crystal	symmetry	system	theory	result	measured
tetragonal Sc₂Cu₃ intermetallic	I4/mmm	-	r2SCAN meta-GGA	lattice constant a 3.243 Å; lattice constant c 14.95 Å; density 5.925 g/cm³; mean distance to the nearest neighbour 2.681 Å; mean distance from Cu to its 14 nearest neighbours 2.907 Å	-
hexagonal titanium selenide TiSe	P6̄m2	Te_Se, 1 out of 18	r2SCAN meta-GGA	lattice constant a 3.434 Å; lattice constant c 3.396 Å; mean distance from the doped site to its 6 nearest neighbours 2.691 Å; change in volume per atom 1.397 %	-
NbVO5	Pnma	Al substituting for V, 1 in 4	r2SCAN meta-GGA	lattice constant a 11.96 Å; lattice constant b 5.572 Å; lattice constant c 6.977 Å; mean distance from the doped site to its 4 nearest neighbours 1.743 Å; change in volume per atom 0.684 %	-
cubic scandium zirconium fluoride ScZrF₆	Fm3̄m	Hf_Zr, 1 out of 4	r2SCAN meta-GGA	lattice constant a 8.251 Å; mean distance from the doped site to its 6 nearest neighbours 2.019 Å; change in volume per atom -0.321 %	-
rhombohedral platinum silver fluoride PtAgF₆	R3̄	-	r2SCAN meta-GGA	lattice constant a 5.092 Å; lattice constant c 14.65 Å	-
RhGe	Pnma	-	DFT (PBEsol)	lattice constant a 5.672 Å; lattice constant b 3.257 Å; lattice constant c 6.455 Å; density 9.775 g/cm³; mean distance to the nearest neighbour 2.463 Å; shortest distance between two atoms 2.463 Å	a = 5.7, b = 3.25, c = 6.48 Å (diffraction, on the paper's own axes), density 9.7 g/cm³ (calculated from X-ray cell)
orthorhombic strontium palladium platinum oxide SrPdPt₂O₆	Cmmm	-	r2SCAN meta-GGA	lattice constant a 7.347 Å; lattice constant b 10.41 Å; lattice constant c 3.218 Å	-
Ruddlesden-Popper Zn₂K₃F₇	-	rubidium-for-potassium substitution (12-fold site), 1/6 substitution	r2SCAN meta-GGA	lattice constant a 4.068 Å; lattice constant c 21.18 Å; mean distance from the doped site to its 12 nearest neighbours 2.888 Å; change in volume per atom 1.106 %	-
monoclinic Ti₅Sn₂ intermetallic	C2/m	vanadium substitutional on titanium (site 1 of 3), 1 out of 20	r2SCAN meta-GGA	lattice constant a 9.764 Å; lattice constant b 3.711 Å; lattice constant c 7.041 Å; mean distance from the doped site to its 12 nearest neighbours 2.923 Å; change in volume per atom 0.002 %	-
orthorhombic titanium cobalt arsenide TiCoAs	Pnma	Nb_Ti, 1 out of 8	DFT (PBEsol)	lattice constant a 6.158 Å; lattice constant b 3.666 Å; lattice constant c 6.983 Å; mean distance from the doped site to its 11 nearest neighbours 2.738 Å; change in volume per atom 0.559 %	-
orthorhombic SrCaAg₂ intermetallic	Pmma	-	r2SCAN meta-GGA	lattice constant a 4.703 Å; lattice constant b 4.275 Å; lattice constant c 11.63 Å	-
triclinic magnesium cadmium mercury sulfide MgCd₃Hg₃S₇	P1	Al_Cd (site 1 of 3), 1 out of 6	r2SCAN meta-GGA	lattice constant a 4.149 Å; lattice constant b 9.271 Å; lattice constant c 10.10 Å; mean distance from the doped site to its 4 nearest neighbours 2.293 Å; change in volume per atom -0.684 %	-
hexagonal zirconium ruthenium silicide Zr₂Ru₁₂Si₇	P6̄	Na_Zr (18-fold site), 1 out of 4	r2SCAN meta-GGA	lattice constant a 9.458 Å; lattice constant c 3.900 Å; mean distance from the doped site to its 18 nearest neighbours 3.166 Å; change in volume per atom 0.580 %	-
tetradymite-type Bi2Te2Se	R-3m	Re substituting for Bi, 1 in 14	r2SCAN+rVV10	lattice constant a 4.294 Å; lattice constant c 30.57 Å; mean distance from the doped site to its 6 nearest neighbours 2.672 Å; change in volume per atom -1.852 %	-
Sr3ZrAl2O9	P-3m1	Sn substituting for Al, 1 in 4	r2SCAN meta-GGA	lattice constant a 5.587 Å; lattice constant c 6.878 Å; mean distance from the doped site to its 6 nearest neighbours 2.029 Å; change in volume per atom 3.478 %	-
trigonal Cd₂HgSSe₂	P3m1	-	HSE06 hybrid DFT	lattice constant a 4.291 Å; lattice constant c 10.52 Å; density 6.093 g/cm³; mean distance to the nearest neighbour 2.610 Å; shortest distance between two atoms 2.564 Å	-